Pt2Tl2Ga in #164
functional: r2SCAN meta-GGA
net spin moment: 0.00 Bohr magnetons per atom

LaTeCl in #62
functional: r2SCAN meta-GGA
net spin moment: 0.00 Bohr magnetons per atom

GdIr2P in #180
functional: r2SCAN meta-GGA
formation energy from the elements: -1.03 eV/atom

Si–Si dimer bearing H3CO– on the left atom and –OH on the right
functional: VASP (PBE, initial state)
O 1s BE shift: 0.07 eV
Si 2p core-level shift of the left atom: 0.42 eV
Si(2p) core-electron binding energy shift at the right atom: 0.42 eV

Mg2RuH6 in #225
functional: r2SCAN meta-GGA
calculated energy band gap: 3.51 eV

Sr2CeNiO6 in #14
functional: r²SCAN+U
theoretical density: 5.97 g/cm³
energy relative to the most stable decomposition products: 54 meV per atom

LiMg8ScO10 in #65
functional: r2SCAN meta-GGA
formation energy from the elements: -3.01 eV/atom

L10 MnNi in #123
functional: DFT (PBE)
net spin moment: 0.00 Bohr magnetons per atom

GaAs, doped with 10^17 cm⁻³ Zn, grown at 550 °C with anion share 0.3
functional: our DFT code (r²SCAN)
remark: an upper limit
decimal logarithm of the compensation charge density in cm⁻³: 12

Li4O(OH)2 in #139
functional: HSE06 hybrid DFT
calculated energy band gap: 5.71 eV

Na2SnS2 in #62
functional: HSE06 hybrid DFT
calculated energy band gap: 1.94 eV

SrScSb in I4/mmm
functional: r²SCAN+rVV10
remark: the magnetic order is undecided
net spin moment: 0.26 Bohr magnetons per atom

Ga4SbAs3 in Pmn21
functional: r²SCAN+rVV10
calculated energy band gap: 0.73 eV
measured: GaAs0.75Sb0.25 (alloy, F-43m): band gap 1.08 eV (film, 300 K, photoemission)

PoOBr2 in #12
functional: r²SCAN+rVV10
calculated minimum direct band gap: 2.47 eV

PbCuOBr in #129
functional: HSE06+D3
net spin moment: 0.00 Bohr magnetons per atom

TbTh2Al7 in #65
functional: r2SCAN meta-GGA
formation energy from the elements: -0.33 eV/atom

In recoil in GaP under +2% strain
functional: PBEsol Born-Oppenheimer dynamics
displacement energy Ed: 9.57 eV

CaPtAl2 in #63
functional: DFT (PBE)
average volume per atom: 20.1 Å3/atom

hole carrier in the corundum phase of Ga2O3 with applied lattice strains of +1.3% and +1.3%
functional: VASP (tuned hybrid, single points)
polaron binding energy: 0.732 eV
hopping barrier: 0.290 eV
photoionization energy of the trapped carrier: 2.45 eV

BaLa2O2F4 in P4/nmm
functional: r²SCAN+rVV10
formation energy from the elements: -4.19 eV/atom

CaYPd6 in #194
functional: r2SCAN meta-GGA
net spin moment: 0.00 Bohr magnetons per atom

HfZrReCu in #216
functional: r²SCAN+rVV10
calculated energy band gap: 0.00 eV

PdPtCu in P2/m
functional: r2SCAN meta-GGA
theoretical density: 14.40 g/cm³
energy relative to the most stable decomposition products: 4 meV per atom
cohesive energy: 4.68 eV/atom
N(EF): 0.78 per eV per atom

Ba2PdBi in #225
functional: r2SCAN meta-GGA
net spin moment: 0.00 Bohr magnetons per atom

NaCl-type ZrS (100) surface
functional: DFT (PBE)
surface energy σ: 0.18 J m⁻²

ThRu2Si2 (001) surface in #139, another cut of the same face
functional: r²SCAN+rVV10
surface energy σ: 2.06 J m⁻²

NiO2 in #136
functional: HSE06 hybrid DFT
calculated minimum direct band gap: 0.07 eV

TlYTe2 in #166
functional: HSE06 hybrid DFT
calculated minimum direct band gap: 1.92 eV

NiB in Cmcm
functional: DFT (PBEsol)
formation energy from the elements: -0.30 eV/atom
measured: formation enthalpy -46.4 kJ/mol (orthorhombic, 298 K)

T-YTaO4 in #88
functional: r2SCAN meta-GGA
average volume per atom: 12.3 Å3/atom
measured: YTaO4 (P2/c): volume 12.25 Å³/atom (diffraction)

YBiCl6 in #43
functional: r²SCAN+rVV10
average volume per atom: 31.3 Å3/atom

RuRhGeAs3 in #6
functional: r2SCAN meta-GGA
average volume per atom: 16.9 Å3/atom